{"formula": "SrMnB3O7", "sg": "Cmme", "xc": "PBE+U", "net magnetization [μB per atom]": 0.33}
{"formula": "Co3Cu4", "sg": "R-3m", "xc": "DFT-LDA", "density of electronic states g(E) within roughly 0.2 eV on either side of the Fermi level [states/eV per atom]": 1.020, "spin polarisation of the electronic states near the Fermi level [%]": -59.39, "largest on-site spin moment [μB]": 1.387}
{"formula": "Li4Cu2GeSb", "sg": "P-4m2, #115", "case": "+3.6% biaxial strain parallel to (100)", "xc": "GGA-PBE", "density of electronic states g(E) within roughly 0.2 eV on either side of the Fermi level [states/eV per atom]": 0.214, "strain energy per atom [meV atom⁻¹]": 13.91, "half-trace of the in-plane stress tensor (compression negative) [GPa]": 3.988}
{"formula": "beta-Si3N4", "sg": "P63/m", "case": "started as P63", "xc": "PET-OMat-S (machine-learned potential)", "formation energy [eV atom⁻¹]": -1.16, "expt.": "formation enthalpy -828 kJ/mol (powder, 298.15 K, fluorine combustion calorimetry)"}
{"formula": "In3Cu5O4", "sg": "P2, #3", "xc": "vdW-DF-cx", "remark": "doubtful", "density of electronic states g(E) within roughly 0.4 eV on either side of the Fermi level [states/eV per atom]": 0.183}
{"formula": "ordered Zr0.4Ti0.6N", "sg": "C2/m, #12", "case": "+2.4% uniaxial strain parallel to [001]", "xc": "SevenNet-l3i5 (machine-learned potential)", "mean atomic volume [Å³ per atom]": 10.8}
{"formula": "TiCO4", "sg": "P63mc, #186", "xc": "GGA-PBEsol", "remark": "without LO-TO splitting", "top zone-centre optical mode [cm⁻¹]": 1199}
{"formula": "SrTiO3", "sg": "R3m, #160", "xc": "GGA-PBE", "theoretical band-gap energy [eV]": 2.12, "expt.": "SrTiO3 (cubic perovskite, Pm-3m): band gap 3.3 eV (indirect, approximate)"}
{"formula": "Ni2PdIn3", "sg": "Cmmm, #65", "case": "+2% biaxial strain parallel to (001)", "xc": "WC", "density of electronic states g(E) within roughly 0.2 eV on either side of the Fermi level [states/eV per atom]": 0.539, "strain energy per atom [meV atom⁻¹]": 10.79, "half-trace of the in-plane stress tensor (compression negative) [GPa]": 4.262}
{"formula": "TaW4GeSi9", "sg": "I4mm, #107", "case": "+1% biaxial strain parallel to (001)", "xc": "GGA-PBE", "density of electronic states g(E) within roughly 0.4 eV on either side of the Fermi level [states/eV per atom]": 0.200, "strain energy per atom [meV atom⁻¹]": 3.935, "half-trace of the in-plane stress tensor (compression negative) [GPa]": 4.416}
{"formula": "ordered Ge0.5Si0.5O2", "sg": "P21, #4", "case": "+1.5% biaxial strain parallel to (001)", "xc": "GGA-PBE", "m_h* (harmonic average over directions) [m0]": 2.886}
{"formula": "Ge2SbAsTe5", "sg": "P3m1, #156", "case": "+0.8% biaxial strain parallel to (0001)", "xc": "rev-vdW-DF2", "a [angstrom]": 4.246, "c lattice constant [angstrom]": 16.75, "calculated density [g/cm^3]": 6.220, "mean nearest-neighbor separation [angstrom]": 2.967, "minimum first-shell coordination distance d_min of Sb [angstrom]": 3.014, "maximum first-shell bond length around antimony [angstrom]": 3.183}